Calculated properties

cubic cesium silicofluoride in Fm-3m, uniaxial strain ∥ [111]: -2% | HSE06 | calculated minimum direct energy gap 9.450 eV
trigonal Ga3N2P in P3m1 | PBE+SOC | average DOS within approximately ±0.4 eV of the Fermi level 0.050 states/eV per atom
hexagonal NaNbSe2 in P63/mmc | GW (G₀W₀@PBE) | calculated minimum direct energy gap 1.523 eV
monoclinic BeCd4Zn3Se8 in Pm | PBE+D3 (remark: doubtful: it includes the strain energy of another functional's geometry) | formation enthalpy -0.6 eV per atom
orthorhombic LiAgNi2F6 in Cmcm | PBE+U | atomic volume 12 A^3/atom
orthorhombic MoGeSi in Cmcm, +3.38% [100]/[010] shear strain | PBE | average DOS within approximately ±0.2 eV of the Fermi level 0.143 states/eV per atom | strain energy 8.442 meV/atom | tangential stress 5.490 GPa
trigonal ordered CdS0.5Te0.5 in P3m1 | PBE | atomic volume 31 A^3/atom
orthorhombic W2Mo in Fmmm, uniaxial strain ∥ [100]: -3% | PET-OMat-S (machine-learned potential) | atomic volume 16 A^3/atom
tetragonal RhCo2Al6 in P4/mmm, at a pressure of 4 GPa | r²SCAN | average DOS within approximately ±0.2 eV of the Fermi level 0.395 states/eV per atom
orthorhombic bismuth antimonate in Cmmm, uniaxial strain ∥ [010]: +2.4% | HSE06@PBE | calculated electronic band gap 2.0 eV
Ba3Mn2O8 in R-3m | PBEsol (remark: doubtful) | harmonic average of the effective mass of holes over crystal directions 4.345 m_0
cubic Ba2ZrPbO6 in Fm-3m, (001)-plane biaxial strain: -3% | r²SCAN+rVV10 (remark: doubtful) | harmonic average of the effective mass of holes over crystal directions 1.228 m_0
B2 ruthenium monoaluminide | r²SCAN+rVV10 | average DOS within approximately ±0.2 eV of the Fermi level 0.740 states/eV per atom | average electron speed at the Fermi level 5.907 10⁵ m/s | arithmetic mean of the Voigt and Reuss shear moduli 121.1 GPa | isotropic Young's modulus in the Voigt–Reuss–Hill (VRH) scheme 308.3 GPa | elastic stiffness c11 356.6 GPa | elastic stiffness c12 160.3 GPa; vs expt.: shear modulus 106 GPa (polycrystal, experimental column of Table 8), Young's modulus 267 GPa
hexagonal ordered Ge0.5Si0.5O2 in P63, at a pressure of 9 GPa | PBEsol | harmonic average of the effective mass of holes over crystal directions 1.944 m_0
shandite-type Ni3In2S2 | PBEsol | unit-cell edge length a 5.319 Å | length of lattice vector c 13.40 Å | density 7.128 g/cm3 | nearest-neighbor distance averaged over all atoms 2.300 Å; vs expt.: a = 5.375, c = 13.564 Å (shandite, rhombohedral, 300 K, hexagonal setting, powder XRD)
orthorhombic ordered Si0.125Ge0.875 in Pmm2 | PBE | density 4.772 g/cm3 | nearest-neighbor distance averaged over all atoms 2.459 Å | unit-cell edge length a 4.043 Å | b lattice parameter 8.087 Å | length of lattice vector c 5.710 Å | average Si-site bond length (4 nearest neighbors) 2.438 Å
tetragonal CrMnSnO6 in P42nm | PBE+U | formation enthalpy -1.9 eV per atom
monoclinic ordered Mg0.5Zn0.5Cl2 in C2/m | PBE+D3(BJ) | shortest center-to-vertex distance in the Cl coordination polyhedron 2.476 Å | maximum distance from Cl to its first-shell neighbors 2.502 Å
tetragonal Cu2CoSiTe4 in I-42m | PET-OMat-S (machine-learned potential) (remark: not the ground state) | arithmetic mean of the Voigt and Reuss shear moduli 17.75 GPa | isotropic Young's modulus in the Voigt–Reuss–Hill (VRH) scheme 47.54 GPa | elastic stiffness c11 64.15 GPa | elastic stiffness c12 42.32 GPa | elastic stiffness c13 41.07 GPa | elastic stiffness c33 66.07 GPa
trigonal InBSbAs in P3m1 | PBEsol | formation enthalpy 0.2 eV per atom
orthorhombic TlGaPAs in Pmm2, uniaxial strain ∥ [001]: +2% | PET-MAD-S 1.6 (machine-learned potential) | atomic volume 25 A^3/atom
orthorhombic ordered Mg0.75Zn0.25O in Cmmm | PBE+D3 | softest optical mode frequency at q = 0 (negative if unstable) 154.5 1/cm
monoclinic PbSi5C5Sn in Cm | PBEsol | density 5.469 g/cm3 | nearest-neighbor distance averaged over all atoms 1.987 Å | unit-cell edge length a 12.63 Å | b lattice parameter 3.208 Å | length of lattice vector c 8.160 Å | lattice angle β of the conventional cell 104.7 °
Mn2Ir2O7 in Fd-3m | r²SCAN | highest spin moment of any atom 4.370 μ_B
orthorhombic CsAgCl2 | PBEsol | atomic volume 29 A^3/atom; vs expt.: volume 29.84 Å³/atom (diffraction)
trigonal ordered Sn1.5Si0.5C in P3m1, (0001)-plane biaxial strain: +2.4% | r²SCAN | calculated electronic band gap 0.0 eV
BaSrHf2O6 in Pmm2, +3.6% uniaxial strain along [001] | PBEsol | calculated electronic band gap 3.4 eV
cubic CaCrO3, at a pressure of 2.5 GPa | PBEsol | calculated electronic band gap 0.0 eV
AlBAs2 in R3m | SevenNet-l3i5 (machine-learned potential) | compression modulus 73 GPa
tetragonal NiCu2Zn in P4/mmm | PBE | formation enthalpy -0.1 eV per atom
NaMgNdHg in F-43m, +2% uniaxial strain along [001], other dimensions held | r²SCAN (remark: not the ground state) | net magnetization 1.1 μB/atom
trigonal LaBiAl2O6 in P-3m1 | SevenNet-0 (machine-learned potential) | softest optical mode frequency at q = 0 (negative if unstable) 70.47 1/cm